DFT results

In the lab, unstrained Si3N4 (P63/m) shows a density of 3.2 g/cm³ (ceramic, hot-pressed, >95% Si3N4). In the lab, unstrained Si3N4 (β, P63/m) shows a = 7.602, c = 2.907 Å. Within DFT-PBEsol, beta-Si3N4 in #176 (ε_[0001] = +1%, uniaxial) is found to have a lattice constant a of 7.613 Å, a lattice constant c of 2.940 Å, a density of 3.157 g/cm³, a mean distance to the nearest neighbour of 1.737 Å, a shortest distance from Si to its first shell of neighbours of 1.734 Å and a longest distance from Si to its first shell of neighbours of 1.748 Å.

TaVO5 in P2/m (at 10 GPa) was studied in DFT (r2SCAN), where its lattice constant a equals 3.685 Å, its lattice constant b equals 3.581 Å, its lattice constant c equals 12.50 Å, its density equals 6.377 g/cm³, its mean distance to the nearest neighbour equals 1.825 Å and its shortest distance from O to its first shell of neighbours equals 1.740 Å.

PtPd3SiGe3 in #6 was studied in DFT-PBE, where its lattice constant a equals 5.790 Å, its lattice constant b equals 3.603 Å, its lattice constant c equals 6.247 Å, its density equals 9.687 g/cm³, its mean distance to the nearest neighbour equals 2.499 Å and its β of the conventional cell equals 90.03 °.

HfSiC2 in P3m1 (-1.5% biaxial strain in the (0001) plane) was studied in DFT-PBE, where its lattice constant a equals 3.265 Å, its lattice constant c equals 16.83 Å, its density equals 7.395 g/cm³, its mean distance to the nearest neighbour equals 1.991 Å, its shortest distance from Si to its first shell of neighbours equals 1.886 Å and its longest distance from Si to its first shell of neighbours equals 1.980 Å.

SrNaIn2 in #225 was studied in DFT-PBE, where its lattice constant a equals 7.882 Å, its density equals 4.615 g/cm³, its mean distance to the nearest neighbour equals 3.413 Å, its shortest distance from In to its first shell of neighbours equals 3.413 Å and its longest distance from In to its first shell of neighbours equals 3.413 Å.

Mn4Co4CN in #123 (1.5 GPa) was studied in DFT-PBEsol, where its lattice constant a equals 3.677 Å, its lattice constant c equals 7.523 Å, its density equals 7.863 g/cm³, its mean distance to the nearest neighbour equals 1.995 Å, its shortest distance from Co to its first shell of neighbours equals 1.838 Å and its longest distance from Co to its first shell of neighbours equals 2.647 Å.

IrCo3Si4 in R3 was studied in DFT-PBE, where its lattice constant a equals 6.403 Å, its lattice constant c equals 7.861 Å, its density equals 8.590 g/cm³, its mean distance to the nearest neighbour equals 2.345 Å, its shortest distance from Co to its first shell of neighbours equals 2.319 Å and its longest distance from Co to its first shell of neighbours equals 2.815 Å.

Within DFT-PBE, ordered In0.75Ga0.25As in #160 (ε_[0001] = +2.4%, uniaxial) is found to have a lattice constant a of 4.283 Å, a lattice constant c of 43.17 Å, a density of 5.184 g/cm³, a mean distance to the nearest neighbour of 2.619 Å, a shortest distance from Ga to its first shell of neighbours of 2.525 Å and a longest distance from Ga to its first shell of neighbours of 2.595 Å.

In the lab, CoSO4 (Cmcm) shows a = 5.198 Å (298 K, powder X-ray diffraction, on the paper's own axes). In the lab, unstrained CoSO4 (low-temperature orthorhombic, NiSO4 type, Cmcm) shows a density of 3.87 g/cm³ (powder, 298 K). CoSO4 in Cmcm (+1.2% biaxial strain in the (100) plane) was studied in DFT (r2SCAN), where its lattice constant a equals 5.147 Å, its lattice constant b equals 7.954 Å, its lattice constant c equals 6.577 Å, its density equals 3.824 g/cm³, its mean distance to the nearest neighbour equals 1.562 Å and its shortest distance from S to its first shell of neighbours equals 1.459 Å.

Within DFT-PBEsol, ordered Sn0.1Si0.4Ge0.5 in #44 is found to have a lattice constant a of 3.999 Å, a lattice constant b of 20.02 Å, a lattice constant c of 5.661 Å, a density of 4.355 g/cm³ and a mean distance to the nearest neighbour of 2.422 Å.

Within DFT-PBE, Y3TaO7 in #63 (+2% equibiaxial strain in (001)) is found to have a lattice constant a of 7.603 Å, a lattice constant b of 10.76 Å, a lattice constant c of 7.413 Å, a density of 6.130 g/cm³, a mean distance to the nearest neighbour of 2.118 Å and a shortest distance from Y to its first shell of neighbours of 2.226 Å.

Within DFT-PBE, MnCoSn4 in I422 (+1.5% biaxial strain in the (110) plane) (remark: doubtful) is found to have a lattice constant a of 6.609 Å, a lattice constant c of 5.454 Å, a density of 8.210 g/cm³, a mean distance to the nearest neighbour of 2.793 Å, a shortest distance from Mn to its first shell of neighbours of 2.727 Å and a longest distance from Mn to its first shell of neighbours of 2.843 Å.

Within DFT-PBEsol, TiPdSi4 in #22 (20 GPa) is found to have a lattice constant a of 4.559 Å, a lattice constant b of 7.666 Å, a lattice constant c of 8.645 Å, a density of 5.862 g/cm³, a mean distance to the nearest neighbour of 2.507 Å and a mean distance from the Pd site to its 10 nearest neighbours of 2.571 Å.

Tl6VNbO8 in Amm2 (-1.6% biaxial strain in the (001) plane) was studied in DFT-PBE, where its lattice constant a equals 10.95 Å, its lattice constant b equals 8.309 Å, its lattice constant c equals 7.603 Å, its density equals 7.194 g/cm³, its mean distance to the nearest neighbour equals 2.087 Å and its shortest distance from Tl to its first shell of neighbours equals 2.489 Å.

ordered WSi1.5Ge0.5 in #38 was studied in DFT-PBEsol, where its lattice constant a equals 4.571 Å, its lattice constant b equals 4.574 Å, its lattice constant c equals 7.917 Å, its density equals 10.53 g/cm³ and its mean distance to the nearest neighbour equals 2.610 Å.

As measured, unstrained ZnS (4H, P63mc) has a = 3.82, c = 12.48 Å. As measured, unstrained ZnS (wurtzite, P63mc) has a density of 4.09 g/cm³ (natural mineral). Within DFT-PBEsol, 4H-ZnS in P63mc (-2.25% biaxial strain in the (0001) plane) is found to have a lattice constant a of 3.701 Å, a lattice constant c of 12.58 Å, a density of 4.337 g/cm³, a mean distance to the nearest neighbour of 2.294 Å, a shortest distance from Zn to its first shell of neighbours of 2.294 Å and a longest distance from Zn to its first shell of neighbours of 2.313 Å.

Within DFT-PBE, a 2D sheet of GeCrTe3 is found to have a lattice constant a of 6.892 Å, a mean distance to the nearest neighbour of 2.612 Å, a height between the outermost atoms of 3.445 Å, a shortest distance from Cr to its first shell of neighbours of 2.773 Å and a longest distance from Cr to its first shell of neighbours of 2.773 Å.

Si2GeO6 in #21 was studied in DFT-PBE, where its lattice constant a equals 5.167 Å, its lattice constant b equals 9.102 Å, its lattice constant c equals 5.700 Å, its density equals 2.785 g/cm³, its mean distance to the nearest neighbour equals 1.637 Å and its shortest distance from Si to its first shell of neighbours equals 1.621 Å.

Within DFT-PBE, Al3AsSb2 in #156 (ε_[11-20] = -3%, uniaxial) is found to have a lattice constant a of 4.277 Å, a lattice constant c of 21.25 Å, a density of 4.022 g/cm³, a mean distance to the nearest neighbour of 2.574 Å, a shortest distance from As to its first shell of neighbours of 2.497 Å and a longest distance from As to its first shell of neighbours of 2.582 Å.

Within DFT-PBE, Tl3PBr6 in Fm-3m is found to have a lattice constant a of 11.30 Å, a density of 5.169 g/cm³, a mean distance to the nearest neighbour of 2.912 Å, a shortest distance from Br to its first shell of neighbours of 2.577 Å and a longest distance from Br to its first shell of neighbours of 2.577 Å.

W2MoVS8 in #25 was studied in PBE+D3(BJ), where its lattice constant a equals 3.150 Å, its lattice constant b equals 11.91 Å, its lattice constant c equals 5.462 Å, its density equals 6.249 g/cm³ and its mean distance to the nearest neighbour equals 2.378 Å.

Experimentally, Si (Fd-3m) at ambient pressure has a density of 2.3296 g/cm³ (near STP). simple cubic Si (10 GPa) was studied in DFT-PBE, where its lattice constant a equals 2.465 Å, its density equals 3.113 g/cm³ and its mean distance to the nearest neighbour equals 2.465 Å.

AgBiNCl in #160 was studied in rev-vdW-DF2, where its lattice constant a equals 3.633 Å, its lattice constant c equals 20.51 Å, its density equals 7.785 g/cm³ and its mean distance to the nearest neighbour equals 2.517 Å.

Within PBE+U, K2Fe4Zn2O7 in #136 is found to have a lattice constant a of 10.90 Å and a lattice constant c of 3.597 Å.